Calculated properties

| Compound | Symmetry | System | Method | Remark | Calculated band-gap energy [eV] | measured |
|---|---|---|---|---|---|---|
| C₁₀H₇Sb₃ | #2 | P = 3 GPa | HSE06+D3(BJ) | - | 0.17 | - |
| YPt7 | Fm-3m | on the lattice of ScPt7 | HSE06 | - | 0.00 | - |
| PdNb₂Se₆ | #12 | ε_biax = +1.5% in the (100) plane | LDA | - | 0.00 | - |
| C6H14N2Te10 | P-1 | - | optB86b-vdW | - | 0.87 | - |
| CaMgV₄O₁₀ | #38 | - | HSE06 | - | 3.33 | - |
| CaSbO₃ | #148 | - | LAK | - | 2.31 | - |
| CrNi3S4 | P-43m | - | LDA | - | 0.00 | - |
| Pb4CdS3Se2 | I4/mmm | -1.2% uniaxial strain along [001] | evGW0@r2SCAN | - | 1.02 | - |
| Ga₄N₂PAs | #156 | ordered P3m1 structure with 40% unlike-atom pairs | GAM | - | 0.00 | - |
| Sr₂NbIrO₆ | #225 | - | DD-r2SCANH | - | 2.99 | - |
| Co₆HfTaTiSi₆ | #42 | - | HSE03 | - | 0.00 | - |
| PtAuAg₂ | #166 | - | AM05 | - | 0.00 | - |
| delafossite YCuO₂ | #166 | - | RS-DDH+SOC | - | 4.37 | YCuO2 (phase not stated): optical gap = 3.5 eV |
| SmOF (samarium oxyfluoride) | #129 | - | vdW-DF2 | - | 0.28 | - |
| Ag₂Te₃ | #43 | +1.8% shear deformation between [001] and [100] | r2SCAN | doubtful: the gap is so narrow that the bands may be crossed or inverted | 0.09 | - |
| zircon scandium vanadate | - | - | GLLB-SC | - | 4.65 | optical gap = 3.49 eV (77 K, lowest band of the luminescence excitation spectrum) |
| Ta3Co4Ge2Si2 | Immm | - | BLYP | - | 0.00 | - |
| LaCoSn6 | P4/mmm | - | BEEF-vdW | - | 0.00 | - |
| MgGa₂HfO₆ | #146 | [0001] axis strained uniaxially by +1.5% | PBEsol | - | 3.49 | - |
| Cr4Mo | R-3m | on the lattice of V4Mo | HSE06 | - | 0.00 | - |
| Nb₂GaSn₃ | #43 | in the unit cell of Nb₂Sn₃Pb | HISS+SOC | - | 0.00 | - |
| tetragonal CaTiO3 | I4/mcm | - | MGGAC | - | 2.99 | CaTiO3 (Pnma): band gap = 3.6 eV (approximate) |
| Sc₂MnTiO₆ | #146 | - | r2SCANh | - | 2.90 | - |
| TaNbRu₃Co₃ | #115 | - | r2SCAN | - | 0.00 | - |
| Mg₃SiS₂F₆ | #164 | - | DD-r2SCANH | - | 6.49 | - |
| In₃Te₄ | #166 | +6.75% shear deformation between [112̄0] and [0001] | HSE06+D3(BJ) | - | 0.00 | - |
| C12H14N2O2S4 | P21/c | - | DSH+SOC | - | 3.47 | - |
| Ti₅Al | #65 | ε_biax = +1.6% in the (001) plane | LDA | - | 0.00 | - |
| InB₆N₄As₃ | #44 | ε_biax = -0.8% in the (010) plane | MS1 | - | 0.00 | - |
| C₂H₆IAs | #61 | in the unit cell of C₂H₆ISb | LDA | - | 2.84 | - |
| SrFeSn₃ | #107 | - | PBEsol+SOC | - | 0.00 | - |
| WTi₂S₂Se₄ | #156 | ε_biax = -3% in the (0001) plane | r2SCAN+D3(BJ) | - | 0.00 | - |